With r2SCAN+SOC, we obtain for Mg3 Os1 Sc2 [#123] a heat of formation of -0.26 eV per atom. Calculations on Al1 Cu2 In1 Pt2 Ti2 [#115] with r2SCAN yield a heat of formation of -0.66 eV per atom. With rSCAN, we obtain for HfTiNbAu [P4mm] (remark: doubtful: it includes the strain energy of another functional's geometry) a heat of formation of -0.28 eV per atom. With optB88-vdW, we obtain for Cu1 Hf1 Ir2 [#139] (remark: doubtful: it includes the strain energy of another functional's geometry) a heat of formation of -0.58 eV per atom. Calculations on Ga3 La2 Sr1 [#123] with r2SCAN yield a heat of formation of -0.54 eV per atom. Calculations on MgCuNi2C [P4/mmm] with PBEsol yield a heat of formation of -0.05 eV per atom. Calculations on ScAgGa2 [P4/mmm] with HSE06 yield a heat of formation of -0.41 eV per atom. In the lab, GaS (P63/mmc) shows a formation enthalpy of -46.4 kcal/mol, or -1.01 eV/atom (298 K, combustion calorimetry). With HSE06+D3(BJ), we obtain for GaS [R-3m] (remark: doubtful: it includes the strain energy of another functional's geometry) a heat of formation of -0.82 eV per atom. With r2SCAN+D4, we obtain for Cu2 Se2 Sr1 [#139] (remark: doubtful: it includes the strain energy of another functional's geometry) a heat of formation of -0.95 eV per atom. Calculations on Ag1 Na1 Rb2 Te4 Ti1 [#21] with MACE-MPA-0+D3(BJ) (machine-learned potential) yield a heat of formation of -0.75 eV per atom. With rVV10, we obtain for GaSBr [C2/m] a heat of formation of -0.90 eV per atom. Calculations on Rh1 Ru1 Ta1 [#194] with PBEsol yield a heat of formation of -0.33 eV per atom. Calculations on F3 Li1 Sn1 [#160] with PBEsol yield a heat of formation of -2.54 eV per atom. With SCAN, we obtain for Hf2 Pt1 S4 Se2 [#156] (remark: doubtful: it includes the strain energy of another functional's geometry) a heat of formation of -1.33 eV per atom. With HSE06+D3(BJ), we obtain for Pt2 S3 Se3 Ti1 [#8] a heat of formation of -0.76 eV per atom. With PBEsol, we obtain for InGa3S2Se4 [P1] a heat of formation of -0.57 eV per atom. Calculations on Mg3 S2 Se4 Zn3 [#8] with PET-MAD-S 1.6 (machine-learned potential) yield a heat of formation of -1.21 eV per atom. Calculations on Cl2 F4 Pt1 Rb2 [#139] with PET-MAD-S 1.6 (machine-learned potential) yield a heat of formation of -2.09 eV per atom. With BEEF-vdW, we obtain for Cu1 K1 Te1 [#194] a heat of formation of -0.63 eV per atom. Calculations on Cd1 Ge1 Na2 S3 Se1 [#8] with r2SCAN yield a heat of formation of -0.91 eV per atom. Experiment gives MoSi2 (I4/mmm) a formation enthalpy of -132 kJ/mol (298 K, Knudsen effusion). With r2SCAN, we obtain for molybdenum disilicide [#123] a heat of formation of 0.24 eV per atom. With r2SCAN+SOC, we obtain for Hf1 Si2 Ti2 Zr1 [#8] a heat of formation of -0.73 eV per atom. Calculations on Cd1 In6 W3 Zn2 [#69] with PBEsol yield a heat of formation of 0.42 eV per atom. With r2SCAN, we obtain for Li2YGaTe4 [I-4] a heat of formation of -1.01 eV per atom.